Calculated properties

Experimentally, Ti2Ga (P63/mmc) has a volume of 16.15 Å³/atom (diffraction). According to DFT (r2SCAN), Ti2Ga (space group P6_3/mmc, no. 194) has an average volume per atom of 16.1 A^3/atom.
At the DFT (r2SCAN) level, MgPb5 (space group P4/mmm) (no spin) shows an average volume per atom of 29.4 A^3/atom.
According to vdW-DF3-opt2, KBaSb (space group P6_3/mmc, no. 194) has an average volume per atom of 37.7 A^3/atom.
According to DFT (r2SCAN), NbIrAl (space group P-62c, no. 190) has an average volume per atom of 16.0 A^3/atom.
At the r2SCAN+rVV10 level, VMoS4 (space group P-6m2) shows an average volume per atom of 17.9 A^3/atom.
At the DFT (r2SCAN) level, RbZnScF6 (space group P4_2/mmc, no. 131) (non-spin-polarized) shows an average volume per atom of 15.1 A^3/atom.
At the r2SCAN+U level, Be3Fe2Zr3O12 (space group Ia-3d, no. 230) shows an average volume per atom of 9.6 A^3/atom.
According to DFT (r2SCAN), Li2PtIrTe4 (space group P-3m1, no. 164) has an average volume per atom of 22.7 A^3/atom.
At the DFT (r2SCAN) level, VCoAs (space group F-43m) shows an average volume per atom of 13.9 A^3/atom.
According to DFT (r2SCAN), HgZnTe2 (space group P-4m2) has an average volume per atom of 31.8 A^3/atom.
Measurements on HfSi (Pnma) find a volume of 16.97 Å³/atom (diffraction). According to DFT-PBE, FeB-type HfSi (space group Pnma) has an average volume per atom of 17.2 A^3/atom.
According to r2SCAN+rVV10, NaNiHF2 (space group P4/mmm, no. 123) has an average volume per atom of 10.5 A^3/atom.
According to DFT (r2SCAN), RaPbBr4 (space group R-3m, no. 166) has an average volume per atom of 37.1 A^3/atom.
Experiment gives ThMoB4 (Cmmm) a volume of 11.35 Å³/atom (diffraction). According to DFT (r2SCAN), ThMoB4 (space group Cmmm, no. 65) has an average volume per atom of 11.4 A^3/atom.
At the DFT (r2SCAN) level, K2Tl4(CO3)3 (space group Cm) shows an average volume per atom of 18.8 A^3/atom.
At the DFT (r2SCAN) level, UOsPN (space group P4/nmm, no. 129) shows an average volume per atom of 15.5 A^3/atom.
At the DFT-PBE level, Zr2Ir2Pt4B (space group I4/mmm) shows an average volume per atom of 15.5 A^3/atom.
According to LAK, BaCaZnP2 (space group Cmc2_1, no. 36) has an average volume per atom of 25.5 A^3/atom.
According to r2SCAN+rVV10, Zr2Cr3Ni (space group Cmcm, no. 63) has an average volume per atom of 15.7 A^3/atom.
According to DFT (r2SCAN), Mg2Zr7Pt (space group P4mm, no. 99) has an average volume per atom of 21.9 A^3/atom.
According to DFT (r2SCAN), CsYMgCl6 (space group P312) has an average volume per atom of 34.0 A^3/atom.
According to DFT (r2SCAN), LuHfHO3 (space group P-1, no. 2) has an average volume per atom of 12.1 A^3/atom.
According to DFT (r2SCAN), YScMgCd (space group F-43m, no. 216) has an average volume per atom of 24.5 A^3/atom.
According to DFT (r2SCAN), NaMn2AsO (space group P4mm, no. 99) has an average volume per atom of 18.0 A^3/atom.